Simulation summary

1. pyrite IrO<sub>2</sub>: DFT-r2SCAN volume per atom 10 Å3/atom [experiment: IrO2 (P42/mnm): volume 10.68 Å³/atom (diffraction)]
2. MgPdGa (P21/c): DFT-r2SCAN mass per unit volume 6.446 g/cm^3, average nearest-neighbor distance 2.558 Å, a-axis length 5.570 Å, lattice constant b 5.433 Å, unit-cell edge length c 7.422 Å, lattice parameter β (conventional cell) 113.1 deg
3. MnRh<sub>2</sub>Cd<sub>4</sub> (P4/mmm): DFT-PBEsol magnetic moment per atom 0.0 μ_B/atom
4. Pb<sub>5</sub>Sn<sub>2</sub>S<sub>7</sub> (C2/m), at 2 GPa: DFT-HSE06 calculated bandgap energy 0.3 eV